Computed values

| Compound | Space group | Case | Theory | Remark | Result | measured |
|---|---|---|---|---|---|---|
| ordered La4N2S1.5Se1.5 | Pm, No. 6 | - | PBE | doubtful: it includes the strain energy of another functional's geometry | enthalpy of formation -1.87 eV per atom | - |
| hcp Ta | - | - | revPBE | - | density of states N(E) averaged over approximately EF ± 0.2 eV 1.339 states/eV per atom | - |
| ordered WSe1.5Te0.5 | - | nanosheet, -1% biaxial strain in its plane | LDA+SOC | doubtful | E_vac − E_VBM 5.19 eV | - |
| 1T-HfSe2 | P-3m1, No. 164 | - | PBE+D3(BJ) | - | cell parameter a 3.713 Å; lattice parameter c 6.081 Å; calculated density 7.694 g cm⁻³; mean nearest-neighbour distance 2.666 Å; shortest Hf–X distance (X in the first shell) 2.666 Å; longest center-to-vertex distance in the Hf coordination polyhedron 2.666 Å | a = 3.748, c = 6.159 Å (octahedral coordination), density 7.46 g/cm³ |
| LiTaO3 | Cmcm | - | PBE | - | cell volume per atom 14.4 Å3/atom | LiTaO3 (R3c): volume 10.56 Å³/atom (diffraction) |
| MgCd2S2Se | P3m1, No. 156 | at 2 GPa | HSE06@PBE | - | theoretical band gap 1.91 eV | - |
| C15 ZrZn2 | Fd-3m, No. 227 | - | PET-OMat-S (machine-learned potential) | - | lowest optical-branch frequency at the BZ center (negative for an imaginary mode) 101.3 1/cm | - |
| Cd2Hg2STe3 | Pm | +2.4% biaxial strain in the (100) plane | PBEsol | - | cell parameter a 6.092 Å; length of lattice vector b 4.603 Å; lattice parameter c 9.236 Å; calculated density 6.673 g cm⁻³; mean nearest-neighbour distance 2.692 Å; shortest Hg–X distance (X in the first shell) 2.575 Å | - |